β-Si3N4 in P63/m, started as P63
functional: PET-OMat-S+D3(BJ) (machine-learned potential)
enthalpy of formation: -1.3 eV per atom
expt.: formation enthalpy -828 kJ/mol (powder, 298.15 K, fluorine combustion calorimetry)

Y2In3GaN6 in Cm
functional: GGA-PBEsol
hole conductivity effective mass (directional harmonic mean): 1.476 mₑ

karrooite (magnesium dititanate) in Cmcm, +1.5% (001) biaxial strain, out-of-plane dimension fixed
functional: GGA-PBE
calculated min. direct gap: 2.718 eV
expt.: unstrained MgTi2O5 (Cmcm): band gap 3.6 eV (298 K)

Al4SbAs3 in P-43m
functional: GGA-PBEsol
softest optical mode frequency at q = 0 (negative if unstable): 78.13 cm-1
n_e − n_o: 0.000

TiAl2 in Cmmm, biaxially strained by -2.4% in the (001) plane
functional: GGA-PBEsol
calculated VBM–CBM gap: 0.0 eV

NiClI, sheet
functional: GGA-PBEsol
remark: without LO-TO splitting
highest phonon wavenumber at q = 0 (without LO–TO splitting): 235 cm-1

K2CuAs in Cmcm, pressure: 3 GPa
functional: GGA-PBE
m_e*: 0.37 mₑ

WSSe, sheet, +1% uniaxial strain along a shortest lattice vector
functional: r²SCAN
elastic strain energy: 1.198 meV per atom
uniaxial stress as force per unit width (positive for tension): 1.302 N/m

Ti6AlSiC4 in P-6m2
functional: r²SCAN
cell parameter a: 3.069 Å
cell parameter along the c axis: 18.14 Å
volumetric mass density: 4.380 g/cm³
avg. NN distance r_NN: 2.216 Å
minimum first-shell coordination distance d_min of Si: 2.700 Å
largest Si–ligand distance in the first coordination shell: 2.700 Å
expt.: Ti3Si0.5Al0.5C2 (alloy, P63/mmc): density 4.35 g/cm³ (polycrystal, 298 K)

Ba2TiMoO6 in P4/mmm
functional: GGA-PBE
cell parameter a: 4.026 Å
cell parameter along the c axis: 8.139 Å
volumetric mass density: 6.477 g/cm³
avg. NN distance r_NN: 2.176 Å
minimum first-shell coordination distance d_min of Mo: 2.013 Å
largest Mo–ligand distance in the first coordination shell: 2.050 Å

rock salt yttrium antimonide in Fm-3m, pressure: 4.5 GPa
functional: r²SCAN
calculated VBM–CBM gap: 0.0 eV

SbGaNAs in R3m
functional: GGA-PBEsol
volume per atom: 20 Å³/atom

NbSe2 in R3m, at 8 GPa
functional: GFN1-xTB (tight binding)
DOS near E_F (about ±0.2 eV): 1.323 states/eV per atom
mean magnitude of the group velocity on the Fermi surface: 1.603 10⁵ m/s

CuVOTe in P4/nmm, biaxially strained by +0.5% in the (001) plane
functional: MACE-MPA-0 (machine-learned potential)
volume per atom: 17 Å³/atom

diamond-cubic Ge in Fd-3m, at 8 GPa
functional: GFN1-xTB (tight binding)
volume per atom: 22 Å³/atom
expt.: Ge (Fd-3m) at ambient pressure: volume 22.64 Å³/atom (298 K, diffraction)

Cr3MnGaSn in P4mm
functional: GGA-PBEsol
enthalpy of formation: 0.1 eV per atom

KLaFeTaO6 in F-43m
functional: SCAN
remark: doubtful: the cells may be in different spin or electronic states, so their differences needn't come from the stated change
magnetization M: 0.2 μ_B/atom

BP, sheet
functional: r²SCAN
remark: without LO-TO splitting
highest phonon wavenumber at q = 0 (without LO–TO splitting): 978 cm-1

δ′-niobium nitride in P6_3/mmc
functional: GGA-PBE
DOS near E_F (about ±0.2 eV): 0.329 states/eV per atom
mean magnitude of the group velocity on the Fermi surface: 4.168 10⁵ m/s
Voigt–Reuss–Hill shear modulus: 180.9 GPa
Hill Young's modulus E_H: 453.4 GPa
ΔE relative to the WC-type structure: 155.7 meV per atom
Poisson's ratio (Hill): 0.253
expt.: NbN (hexagonal epsilon-NbN, P63/mmc): shear modulus 200.5 GPa (ceramic, 300 K, ultrasonic interferometry), Poisson's ratio 0.272 (ceramic, 300 K, ultrasonic interferometry); NbN (ε, hexagonal, P63/mmc): Young's modulus 480 GPa

Zn2SeTe in P3m1
functional: HSE
calculated VBM–CBM gap: 1.4 eV
expt.: ZnSe0.5Te0.5 (alloy, F-43m): band gap 2.3 eV

Hf4AlN3 in P6_3/mmc
functional: DFT-LDA
DOS near E_F (about ±0.4 eV): 0.239 states/eV per atom

InGa5Al2N8 in I-4m2, +1% (001) biaxial strain, out-of-plane dimension fixed
functional: GGA-PBEsol
avg. NN distance r_NN: 1.938 Å
minimum first-shell coordination distance d_min of N: 1.894 Å
largest N–ligand distance in the first coordination shell: 2.101 Å

HfSnSe2Te2, two-dimensional structure, in-plane strain: +1%, biaxial
functional: MS2
remark: doubtful
vacuum work function: 5.4 eV

B2 NiMn in Pm-3m, -1.5% uniaxial strain along [111]
functional: MACE-MPA-0 (machine-learned potential)
elastic strain energy: 2.726 meV per atom
σ_uniaxial (tensile > 0): -4.702 GPa